First-principles data

Ga26MoAs27 in F-43m | r²SCAN | E_form: -0.4 eV per atom
beta-SrSi2 in I41/amd, (112) surface | RPA, on RPBE's structures | CO adsorption energy E_ads calculated within the random-phase approximation (RPA): -0.24 eV
Sc3Au2In3 in P-62m | r²SCAN | E_form: -0.7 eV per atom
BaAg2GeS4 in I-42m | HSE06 | theoretical band gap: 1.7 eV; vs experiment: band gap = 2.02 eV (powder, UV-Vis-NIR diffuse reflectance)